Calculated properties

MACE-MPA-0 (machine-learned potential) predicts that Te substituting for P in rock-salt InP (Fm-3m) (1 in 27) has a substitution energy of -0.48 eV.
r²SCAN+rVV10 gives a sheet of PtSnNb2S8 (Pm) (1 layer) an energy of formation of -0.80 eV per atom.
HISS predicts that the (110) Ag4Pd5Mg surface (No. 123) (6.7 Å thick) (remark: doubtful: it includes the strain energy of another functional's geometry) has a surface energy of 1.11 J/m².
PBEsol gives Zn3Cd2S4Se (No. 44) a calculated smallest direct gap of 1.203 eV.
r2SCAN predicts that the neutral selenium vacancy (next to 2 Mo and 1 Sn) in MoSnSe4 (No. 8) (36-site supercell) has a density of states within about 0.4 eV of the Fermi level of 0.390 states/eV per atom.
r2SCAN gives the (0001) Zn3YMg3 surface (No. 176) (11.4 Å thick) a density of states within about 0.2 eV of the Fermi level of 0.552 states/eV per atom.
HSE06 predicts that the (010) surface of CaYCuTe3 (P21/m) (8.4 Å film) has a calculated band gap of 2.09 eV.
PBEsol predicts that HfBa2O4 (No. 139) has an energy of formation of -3.25 eV per atom.
r2SCAN gives the (010) Cu2CoSc3 surface (No. 65) (20.2 Å thick) a work function of 3.60 eV.
r2SCAN gives the (010) AuPdCa2 surface (No. 11) (8.9 Å thick) a work function of 2.99 eV.
PBEsol gives Ga2Ta4N (No. 55) a density of states within about 0.4 eV of the Fermi level of 0.396 states/eV per atom.
PET-OMAD-S (machine-learned potential) predicts that InAlW2O8 (No. 47) has a bulk modulus of 210 GPa.
r2SCAN predicts that the (11-20) AlCrZrC surface (No. 187) (4.6 Å thick) (remark: doubtful: it includes the strain energy of another functional's geometry) has a surface energy of 2.05 J/m².
BLYP predicts that Pt substituting for Ir in IrGe4 (P3121) (1 in 6) has a density of states within about 0.4 eV of the Fermi level of 0.232 states/eV per atom.
HSE06 gives Al3NiRh2 (No. 123) a bulk modulus of 201 GPa.
rVV10 gives neutral antisite tellurium on the selenium sublattice in a sheet of Sb2SeTe2 (20-site supercell) a calculated widest gap near the Fermi level of 0.610 eV and a calculated gap between filled and empty levels of 0.610 eV.
r²SCAN+D3(BJ)-ATM predicts that Ga3AlIn3P2As5 (No. 8) has a hole mass (harmonic mean over directions) of 0.162 m_e and an energy of mixing from In3Al4P2As5 and In3Ga4P2As5 in the Cm structure of 0.516 meV/atom.
MACE-MPA-0 (machine-learned potential) predicts that LuNiIn2 (Cmcm) has an elastic Debye temperature of 218.7 K.
PBEsol predicts that CrPt5 (P4/mmm) has a bulk modulus of 286 GPa.
PBEsol gives titanium on the tungsten site (site 1 of 2) in Mo2W2Ta3P7 (No. 156) (substitution level 1/6) a substitution energy of -1.76 eV.
PBEsol predicts that ZrNbV4Ir2 (Pm) has a density of states within about 0.4 eV of the Fermi level of 0.849 states/eV per atom and an energy of mixing from ZrNb5Ir2 and ZrV5Ir2 in the P-4m2 structure of 16.28 meV/atom.
r2SCAN gives BiAsTe3 (No. 11) a hole mass (harmonic mean over directions) of 0.481 m_e.
r2SCAN predicts that wolframite InTaO4 (P2/c) has a volume of 12.2 Å³ per atom. As measured, it has a volume of 11.98 Å³/atom (diffraction).
OFR2 predicts that In7CdP4As3Sb (No. 1) (dopants close together) (remark: doubtful: it includes the strain energy of another functional's geometry) has an interaction energy of the pair (negative for attraction) of 0.302 eV.
HSE06 gives the neutral scandium vacancy in Sn2Pt2NbSc (No. 31) (24-atom simulation cell, with respect to the elemental phases) (remark: doubtful: it includes the strain energy of another functional's geometry) a defect formation energy of 5.00 eV.
SevenNet-0 (machine-learned potential) gives PtFe3 (No. 194) a bulk modulus of 146 GPa.
optB88-vdW predicts that the (010) In2Te surface (No. 12) (10.9 Å thick) has a work function of 4.29 eV.
r²SCAN+SOC predicts that the (100) surface of Rh2Pt (I4/mmm) (5.4 Å film) has a work function of 4.95 eV.
r²SCAN+D3(BJ) predicts that a two-dimensional crystal of SnVHfS6 (No. 8) (2-layer) has a mean distance to the nearest neighbour of 2.445 Å, a height between the outermost atoms of 8.854 Å and a mean spacing of the layers of 5.825 Å.
PBEsol gives the (100) TaTi4N4 surface (No. 87) (6.6 Å thick) a density of states within about 0.2 eV of the Fermi level of 0.553 states/eV per atom.
N12 gives a neutral S-on-Bi antisite in MnBiS2Cl (Pnma) (40-atom cell) (remark: not the ground state) a net spin moment of the cell of 37 μB and a largest spin moment on one atom of 4.316 μB.
r2SCAN predicts that phosphorus on the oxygen site (next to 4 La) in Zr2La2O7 pyrochlore (substitution level 1/28) has a calculated widest gap near the Fermi level of 2.678 eV and a calculated gap between filled and empty levels of 0.796 eV.